Simulation summary

Pb<sub>2</sub>NbO<sub>2</sub>(SeO<sub>3</sub>)<sub>2</sub>Cl [P2<sub>1</sub>, no. 4]; PBE+D3 (remark: D3 may have made this false); average volume per atom 16.8 A^3/atom [measured: volume 16.40 Å³/atom (293 K, diffraction)]
BeTe [F-43m], on the r2SCAN structure; r²SCAN with independent particles and HSE06's gap, at long wavelengths; RI 2.59; optical anisotropy Δn 0.000 [measured: refractive index 2.65 (at 589 nm)]
minium (red lead); RPBE; formation energy per atom -0.92 eV/atom [measured: formation enthalpy -718.4 kJ/mol, or -1.064 eV/atom (298.15 K)]
KV<sub>4</sub>O<sub>10</sub> [Cmcm, no. 63]; vdW-DF3-opt2; average volume per atom 13.1 A^3/atom [measured: volume 13.26 Å³/atom (diffraction)]
AgVO2(IO3)2 [Pccn]; r²SCAN; formation energy per atom -0.92 eV/atom
osmium sesquisilicide [Pbcn, no. 60]; HSE06, corrected for spin-orbit coupling; calculated minimum direct energy gap 1.40 eV [measured: band gap 2.3 eV (direct, approximate)]
AlB2-type zirconium diboride [P6/mmm, no. 191]; LAK; formation energy per atom -1.03 eV/atom [measured: formation enthalpy -326.6 kJ/mol (AlB2 type (C32))]
HoFeO3 [Pnma]; GGA-PBEsol (remark: in its own antiferromagnetic order; 4f moments left out); magnetization M 0.00 μB per atom [measured: saturation moment per atom 0.0082 μB (orthoferrite, in a saturating field, weak ferromagnetic moment of canted antiferromagnet)]
SnP<sub>2</sub>S<sub>6</sub> [R3, no. 146], on the r2SCAN+rVV10 structure; an optimally tuned hybrid with spin-orbit coupling; calculated band gap E<sub>g</sub> 2.52 eV [measured: band gap 2.3 eV (layered rhombohedral R3, single crystal, UV-Vis-NIR transmission)]
BeAlSiO<sub>4</sub>(OH) [P2<sub>1</sub>/c, no. 14]; DFT-LDA; average volume per atom 8.4 A^3/atom [measured: volume 8.67 Å³/atom (diffraction)]
Heusler Ru<sub>2</sub>TiSn; SCAN; unit-cell edge length a 6.232 Å
CoS2 [Pa-3]; HSEsol; formation energy per atom -0.57 eV/atom [measured: formation enthalpy -153.2 kJ/mol, or -0.5293 eV/atom (298 K)]
thallium lead iodide [Cmcm, no. 63]; HSE06, corrected for spin-orbit coupling; calculated minimum direct energy gap 2.08 eV [measured: band gap 2.23 eV (powder, 295 K, diffuse reflectance)]
tetragonal lanthanum dicarbide [I4/mmm, no. 139]; LAK; average volume per atom 17.7 A^3/atom [measured: volume 16.95 Å³/atom (diffraction)]
iron phosphorus trisulfide [C2/m, no. 12]; B3LYP (remark: it relaxed far from the starting structure); formation energy per atom -0.50 eV/atom
titanium tetrabromide [Pa-3, no. 205]; GGA-PBEsol; unit-cell edge length a 11.386 Å [measured: a = 11.3 Å (cubic, X-ray diffraction)]